Simulation summary

| formula | space group | case | functional | remark | result | experiment |
|---|---|---|---|---|---|---|
| AsS2 | C2 | - | rev-vdW-DF2 | doubtful: it relaxed to a cell whose proportions differ from the given one's by over 8% | ΔH_f -0.21 eV per atom | - |
| C18H4F4N4Se4 | P-1 | - | HSE06+D3 | - | calculated lowest direct bandgap 2.224 eV | - |
| CH3N3O2S | P-1 | - | TM | - | conduction-band effective mass 5.00 m0 | - |
| TiVGe2 | Pmm2 | ε_biax = -1.5% in the (100) plane | GGA-PBEsol | - | D(E) averaged from about 0.2 eV below to about 0.2 eV above E_F 0.667 states/eV per atom; Fermi velocity averaged over the Fermi surface 3.743 10⁵ m/s; strain energy per atom 4.797 meV/atom; direction-averaged in-plane stress σ_ip (positive for tension) -2.828 GPa | - |
| Ni2B | I4/mcm | - | GGA-PBEsol | - | volume per atom 8.5 A^3/atom | volume 8.82 Å³/atom (diffraction) |
| Al3RhCo4Ir4 | P2/m | - | PET-OMat-S (machine-learned potential) | without LO-TO splitting | maximum zone-center phonon frequency (no LO-TO splitting) 391 cm⁻¹ | - |
| L12 Ni3Fe | - | ε_biax = +1.5% in the (111) plane | GGA-PBEsol | - | volume per atom 10.8 A^3/atom | unstrained Ni3Fe (Pm-3m): volume 11.14 Å³/atom (diffraction) |
| Pt5Li | P4/mmm | - | GGA-PBEsol | without LO-TO splitting | maximum zone-center phonon frequency (no LO-TO splitting) 441 cm⁻¹ | - |
| Au8SiGe3S12 | P1 | - | HSE | - | calculated band-gap energy 2.24 eV | - |
| α-cristobalite silicon dioxide | P41212 | - | rigid-ion Morse (force field) | - | volume per atom 13.3 A^3/atom | volume 14.11 Å³/atom (10 K, diffraction) |
| NiTa2Se6 | C2/m | - | GGA-PBEsol | - | D(E) averaged from about 0.2 eV below to about 0.2 eV above E_F 0.218 states/eV per atom | - |
| Ga8Bi4As3Sb | P3m1 | - | PET-OMAD-S (machine-learned potential) | - | Voigt–Reuss–Hill shear modulus 20.93 GPa; Young's modulus E in the Hill approximation 54.56 GPa; elastic constant C11 74.37 GPa; elastic constant C12 35.43 GPa; elastic constant C13 24.95 GPa; elastic constant C33 98.41 GPa | - |
| copper trifluoride | C2/m | shear strain of +3% between the [010] and [001] directions | PBEsol+DMFT | - | calculated band-gap energy 4.66 eV | - |
| YLuAl2O6 | P-3m1 | uniaxially strained by +2% along [1-100] | r²SCAN | - | conduction-band effective mass 0.39 m0 | - |
| Ti3TaNb2GeSi2 | Cm | - | HSE | - | calculated band-gap energy 0.00 eV | - |
| Ti2CoNiSi2 | R3m | ε_biax = +2% in the (0001) plane | r2SCAN+rVV10 | doubtful: the average over energy may be far from the value at the Fermi level itself, and can even change the other way | D(E) averaged from about 0.2 eV below to about 0.2 eV above E_F 0.651 states/eV per atom | - |
| FrK2AgAu2As2 | C2/m | - | GGA-PBEsol | - | volume per atom 28.3 A^3/atom | - |
| VMo2S4 | C2/m | - | HSE | - | magnetic moment 0.42 Bohr magnetons per atom | - |
| TaRu3 | Pm-3m | lattice parameters set to VRu3 values | HSE | - | D(E) averaged from about 0.2 eV below to about 0.2 eV above E_F 0.777 states/eV per atom; Fermi velocity averaged over the Fermi surface 6.676 10⁵ m/s; Voigt–Reuss–Hill shear modulus 177.4 GPa; Young's modulus E in the Hill approximation 469.8 GPa; elastic constant C11 573.1 GPa; elastic constant C12 381.2 GPa | - |
| PdCuSn4 | P4/mmm | uniaxially strained by +0.75% along [001] | r²SCAN | - | D(E) averaged from about 0.2 eV below to about 0.2 eV above E_F 0.318 states/eV per atom; strain energy per atom 0.222 meV/atom; stress along the uniaxial loading direction (positive for tension) 0.474 GPa | - |
| MnCN2 | P63/mmc | - | LDA | not the ground state; doubtful: it relaxed to a cell whose proportions differ from the given one's by over 8% | magnetic moment 0.50 Bohr magnetons per atom | - |
| TaV2Si6 | C222 | - | r²SCAN | - | volume per atom 13.2 A^3/atom | - |
| V2CoNiSi2 | P-4m2 | ε_biax = -0.5% in the (001) plane | AM05 | doubtful | magnetic moment 0.00 Bohr magnetons per atom | - |
| LuBiSi2O7 | C2 | - | r²SCAN | - | mean distance between the lutetium site and the 4 closest atoms 2.208 angstrom | - |